First-principles data

When ZnO (F-43m) is measured, the band gap is 3.27 eV (zinc blende). According to hybrid DFT (HSE06), ZnO [F-43m, cubic] has a calculated E_gap of 2.43 eV.

At the hybrid DFT (HSE06) level, HfAl4C4 [R-3m, rhombohedral] shows a calculated E_gap of 0.72 eV.

Experimentally, NiP2 (C2/c) has an optical gap of 0.73 eV (300 K, direct). At the DFT (r2SCAN) level, monoclinic NiP2 shows a calculated E_gap of 0.51 eV.

According to DFT (r2SCAN), Hf2NbCo3 [R-3m, rhombohedral] has a calculated E_gap of 0.00 eV.

According to HSE06 with spin-orbit coupling, CuHgI3 [C2221, orthorhombic] has a calculated E_gap of 1.56 eV.

At the hybrid DFT (HSE06) level, CsTiTaO5 [Pnma] shows a calculated E_gap of 5.05 eV.

As measured, BiInS3 (Pnma) has a band gap of 1.3 eV (film, 500 nm, optical absorption). According to hybrid DFT (HSE06), BiInS3 [Pnma, orthorhombic] has a calculated E_gap of 1.49 eV.

At the DFT (r2SCAN) level, L21 ScAu2In shows a calculated E_gap of 0.00 eV.

According to hybrid DFT (HSE06), RbSbO3 [Pn-3] has a calculated E_gap of 3.72 eV.

At the DFT-PBEsol level, BeAl2C2 [I-42d, tetragonal] shows a calculated E_gap of 0.51 eV.

According to HSE06+D3, ordered Ga0.5Al0.5As [R3m, rhombohedral] has a calculated E_gap of 1.93 eV.

At the DFT (LDA) level, Rh4Pt2Be5 [I4mm, tetragonal] shows a calculated E_gap of 0.00 eV.

At the hybrid DFT (HSE06) level, NiIn4Nb5O20 [P2/c] shows a calculated E_gap of 1.89 eV.

According to DFT (r2SCAN), Ta19C20 [I4/m, tetragonal] has a calculated E_gap of 0.00 eV.

At the hybrid DFT (HSE06) level, Ba3Tl2P4 [C2/c, monoclinic] shows a calculated E_gap of 1.25 eV.

At the DFT-PBEsol level, CaY3CuAu3Si4 [P63/mmc, hexagonal] shows a calculated E_gap of 0.00 eV.

At the hybrid DFT (HSE06) level, CaLu2HfSe6 [C2/m] shows a calculated E_gap of 2.01 eV.

According to hybrid DFT (HSE06), Rb4NaVWO4F8 [Pmm2] has a calculated E_gap of 4.82 eV.

At the hybrid DFT (HSE06) level, Cs2PtO2 [I4/mmm, tetragonal] shows a calculated E_gap of 2.94 eV.

According to DFT (r2SCAN), LiHf4Ta14Re16Bi4 [Amm2, orthorhombic] has a calculated E_gap of 0.00 eV.

At the hybrid DFT (HSE06) level, Cd(NH3)F2 [R3m, rhombohedral] shows a calculated E_gap of 4.79 eV.

At the hybrid DFT (HSE06) level, Cd(NH3)4C2O4 [P-1, triclinic] shows a calculated E_gap of 4.84 eV.

According to GW (G0W0@r2SCAN), Hf2N2Po [C2/c, monoclinic] (start: r²SCAN) has a calculated E_gap of 1.74 eV.

According to DFT (r2SCAN), YScC [F-43m, cubic] has a calculated E_gap of 0.00 eV.

When Cr2O3 (R-3c) is measured, the band gap is 3.3 eV (mostly optical). At the hybrid DFT (HSE06) level, Cr2O3 [R-3c] shows a calculated E_gap of 4.55 eV.

According to hybrid DFT (HSE06), Cs2InBr5 [Pnma, orthorhombic] has a calculated E_gap of 3.08 eV.

At the hybrid DFT (HSE06) level, SrLa2O3S [R3m, rhombohedral] shows a calculated E_gap of 4.09 eV.

At the DFT-PBEsol level, Zr2InC MAX phase [P63/mmc] shows a calculated E_gap of 0.00 eV.

At the r2SCAN+rVV10 level, LaB3N4 [P-62c, hexagonal] shows a calculated E_gap of 1.81 eV.

At the G0W0 with spin-orbit coupling level, AuAlO2 [R-3m, rhombohedral] shows a calculated E_gap of 1.69 eV.

According to hybrid DFT (HSE06), HoPaO4 [P42/mmc, tetragonal] (remark: 4f levels left out) has a calculated E_gap of 4.28 eV.

According to hybrid DFT (HSE06), KBa15NpW7O40 [Cm] has a calculated E_gap of 3.02 eV.